Calculated properties

NaNO3 (Ccc2, No. 37) / DFT-r2SCAN / calculated VBM–CBM gap: 4.06 eV
lithium nickel rhodium boride (Li7Ni2Rh5B4) (C2/m, No. 12) / DFT-r2SCAN / calculated VBM–CBM gap: 0.00 eV
Ba2(SeO3)(SeO4) (Pmc2_1, No. 26) / r2SCANh / calculated VBM–CBM gap: 5.14 eV
(POCl3)2(Cl2) (P-1) / PBE+D3 / calculated VBM–CBM gap: 3.14 eV
Pt2Cd7Zn intermetallic (R-3m, No. 166) / DFT-r2SCAN / calculated VBM–CBM gap: 0.00 eV
potassium thallium yttrium chloride (KTl2YCl6) (Fm-3m, No. 225) / r2SCAN0 / calculated VBM–CBM gap: 6.07 eV
potassium gold chloride (KAuCl3) (C2/m, No. 12) / HSEsol / calculated VBM–CBM gap: 2.00 eV
orthorhombic GdMnO3 / r2SCAN+U / calculated VBM–CBM gap: 0.48 eV; vs expt.: band gap = 1.2 eV (UV-visible absorption)
SmPd6In intermetallic (I4/mmm, No. 139) / DFT-PBEsol (remark: 4f levels left out) / calculated VBM–CBM gap: 0.00 eV
potassium silver telluride (K3AgTe5) (P2/m, No. 10) / r2SCAN+rVV10 / calculated VBM–CBM gap: 0.00 eV
sodium lithium silicide (NaLiSi2) (C2/c, No. 15) / DD-r2SCANH / calculated VBM–CBM gap: 1.17 eV
NaLiCO3 (P1, No. 1) / DFT-r2SCAN / calculated VBM–CBM gap: 5.38 eV
thortveitite-type In2Ge2O7 / DFT-HSE06 / calculated VBM–CBM gap: 3.86 eV; vs expt.: band gap = 4.43 eV
Zr2I3Br (P2_1/m, No. 11) / DFT-HSE06 / calculated VBM–CBM gap: 0.78 eV
MoCl3 (P63/mcm) / r2SCANh / calculated VBM–CBM gap: 3.02 eV
Ac2O2S (I4/mmm, No. 139) / GW (G0W0 from r2SCAN) / calculated VBM–CBM gap: 4.45 eV
LiAl3P2S2 (Pmc2_1, No. 26) / DFT-HSE06 / calculated VBM–CBM gap: 3.16 eV
MgCdTe2 (R3m) / DFT-HSE06 / calculated VBM–CBM gap: 2.22 eV
thorium iridium platinum silicide (ThIrPtSi2) (P4/nmm, No. 129) / DFT-r2SCAN / calculated VBM–CBM gap: 0.00 eV
iron niobium bromide (FeNbBr6) (C2/m, No. 12) / r2SCAN+U / calculated VBM–CBM gap: 0.39 eV
rutile MnF2 / DFT-HSE06 / calculated VBM–CBM gap: 4.81 eV; vs expt.: band gap = 9.0 eV (rutile)
BaPd3Ga2 intermetallic (Imma, No. 74) / DFT-r2SCAN / calculated VBM–CBM gap: 0.00 eV
sodium thallium fluoride (NaTlF4) (I4_1/amd, No. 141) / DFT-HSE06 / calculated VBM–CBM gap: 4.12 eV
lithium titanium oxide (Li4Ti3O8) (F222, No. 22) / DFT-r2SCAN / calculated VBM–CBM gap: 2.40 eV